compound & space group & case & expt. & method & atomic volume [Å3/atom] \\
\hline
γ-InSe & R3m & - & - & RPBE+D3 & 30 \\
CeLaOs4 & No. 216 & - & - & GGA-PBEsol & 18 \\
Zn3InAlO6 & No. 160 & -2% biaxial strain in the (0001) plane & - & GGA-PBE & 12 \\
AgAl & No. 65 & at 5 GPa & AgAl (R-3m) at ambient pressure: volume = 17.18 Å³/atom (diffraction) & GGA-PBE & 16 \\
KLiO8Cl2 & No. 166 & at 5 GPa & - & GGA-PBEsol & 11 \\
chalcopyrite MgSiN2 & I-42d & - & - & GGA-PBE & 11 \\
Li2Si2O5 (lithium disilicate) & No. 37 & - & volume = 11.23 Å³/atom (293 K, diffraction) & PET-MAD-S 1.6 (machine-learned potential) & 11 \\
TaW6 & No. 69 & - & - & PET-OMAD-S (machine-learned potential) & 16 \\